Simulation summary

* RbSb (space group P2₁2₁2₁, #19): HSEsol V/N 41.7 Å3/atom; vs experiment: volume 42.17 Å³/atom (diffraction)
* brucite Mg(OH)₂ (space group P3̄m1, #164): DFT-PBE lattice parameter a 3.192 Å, c-axis lattice parameter 4.831 Å; vs experiment: a = 3.14, c = 4.76 Å (C6 type)
* zinc-blende CdSe (space group F-43m): B3LYP aggregate shear modulus 17.0 GPa, effective isotropic Young modulus Y 45.2 GPa, polycrystalline Poisson's ratio ν 0.333, C11 58.5 GPa, C12 38.3 GPa, C13 38.3 GPa; vs experiment: CdSe (F-43m): Young's modulus 53 GPa (film, on GaSb (211)B substrate, nanoindentation); CdSe (P63mc): shear modulus 15.3 GPa, Poisson's ratio 0.37
* FeB-type LaSi (space group Pnma): PET-OMATPES (a learned potential that was trained on r²SCAN), at its own relaxed structure and not DFT's V/N 25.9 Å3/atom; vs experiment: volume 25.16 Å³/atom (diffraction)